DFT results

| Compound | Symmetry | Case | Method | Remark | Result | measured |
|---|---|---|---|---|---|---|
| H in W containing 12 ppm of vacancies at 500 °C and −1 GPa | - | - | DFT (PBE) | positive pressure is hydrostatic tension | Em 0.160 eV; binding energy of the trapping center 1.30 eV | - |
| RbTlO2 | P63/mmc | - | hybrid DFT (HSE06) | - | theoretical band gap Eg 2.13 eV | - |
| monoclinic ThN₂H₂ | P2₁/m | - | r2SCAN+rVV10 | - | D_calc 7.25 g/cm^3; E_compound − E_competing phases 40 meV per atom; cohesive energy per atom 5.18 eV per atom | ThN2H2 (R-3m): density 6.97 g/cm³ (powder, directly measured, not X-ray) |
| CaScO(BO3) | Pnma | - | DFT (r2SCAN) | - | theoretical minimum direct energy gap 4.83 eV | - |
| trigonal Y₂Hf₄Mo₉Re₃ | P-3m1 | - | DFT (PBE) | - | cohesive energy per atom 6.49 eV per atom; DOS(EF) 0.55 per eV per atom | - |
| orthorhombic Y₂Zr₃Si₃ | Cmcm | - | DFT (r2SCAN) | - | D_calc 5.25 g/cm^3; E_compound − E_competing phases 60 meV per atom; cohesive energy per atom 5.70 eV per atom; DOS(EF) 0.71 per eV per atom | - |
| orthorhombic KSi(CN₂)N | Pca2₁ | - | r2SCAN, with faces that a learned potential relaxed and DFT didn't | - | formation energy of a 5 nm nanoparticle from MLIP-relaxed slabs (no DFT relaxation) -0.640 eV per atom | - |
| trigonal copper monoselenide (CuSe) | P-3m1 | (0001) face | DFT (r2SCAN) | - | vacuum work function 5.64 eV | - |
| wurtzite CuI | P63mc | - | hybrid DFT (HSE06) | - | theoretical band gap Eg 2.71 eV | CuI (F-43m): band gap 3.0 eV |
| cotunnite-type strontium hydride | Pnma | - | DFT (r2SCAN) | - | cell volume per atom 14.8 Å³ per atom | volume 14.93 Å³/atom (293 K, diffraction) |
| LaCoNi4 | Cmmm | - | DFT (r2SCAN) | - | D_calc 8.42 g/cm^3; E_compound − E_competing phases 34 meV per atom; cohesive energy per atom 4.72 eV per atom; DOS(EF) 0.75 per eV per atom | - |
| monoclinic MnBrCl | C2/m | - | r2SCAN+rVV10 | - | cell volume per atom 24.6 Å³ per atom | - |
| magnesium-doped GaN containing 2 mol% AlN, with a dopant concentration of 10^15.2 cm⁻³, after growth in 10^0 bar of hydrogen at 950 °C and anion share 1 followed by annealing at 950 °C | - | - | Our DFT code (r2SCAN) | hydrogen from H2 or its compound with the anion, whichever gives it the lower chemical potential | position of the Fermi level at 300 K 0.287 eV; acceptor level measured from the valence-band edge 0.219 eV | - |
| InTiSBr5 | P-1 | (001) surface | the study of adsorption in HSE06+D4 (starting from r2SCAN+rVV10's structures) | - | E_ads(H) from HSE06+D4 -0.12 eV | - |
| SrTbAl4 | Pmma | - | DFT (r2SCAN) | - | formation energy from the elements -0.42 eV per atom | - |
| CuGaO₂ grown at 650 °C (anion share 0.6, Cu share 1) with Mg at a doping level of 10^19.7 cm⁻³ | - | - | VASP (PBEsol with hybrid band edges) | - | acceptor level measured from the valence-band edge 0.452 eV | - |
| tetragonal Ni₂IrPt₂ | I4mm | - | DFT (r2SCAN) | - | formation energy from the elements -0.04 eV per atom | - |
| double perovskite Ba2YSbO6 | Fm-3m | - | DFT (r2SCAN) | - | D_calc 6.44 g/cm^3; E_compound − E_competing phases -110 meV per atom; cohesive energy per atom 5.73 eV per atom | - |
| cubic Ir₂BeSi(100) surface | Fm-3m | - | DFT (PBE) | - | surface energy 1.80 J/m^2 | - |
| LaPaO4 | I41/amd | - | DFT (r2SCAN) | - | theoretical band gap Eg 3.28 eV | - |
| spinel cadmium thioaluminate | Fd-3m | - | DFT (r2SCAN) | - | D_calc 3.58 g/cm^3; E_compound − E_competing phases 22 meV per atom; cohesive energy per atom 4.01 eV per atom | density 3.65 g/cm³ (spinel, high-pressure phase, made at 4.5 GPa and 400 C, X-ray density) |
| cubic LaAu(110) surface | Pm-3m | - | DFT (PBE) | - | vacuum work function 2.82 eV | - |
| orthorhombic NaScBr₃F | Cmmm | - | r2SCAN+rVV10 | - | net magnetization 0.00 μ_B/atom | - |
| tetragonal LaFeCoSi₂(001) surface | I-4m2 | - | learned potential, on a structure that it relaxed and DFT didn't | - | H adsorption energy from a machine-learned potential (structure relaxed with the same potential) -0.28 eV; N adsorption energy from a machine-learned potential (structure relaxed with the same potential) -0.23 eV; E_ads(H) − E_ads(N) (MLIP relaxation and energies) -0.05 eV | - |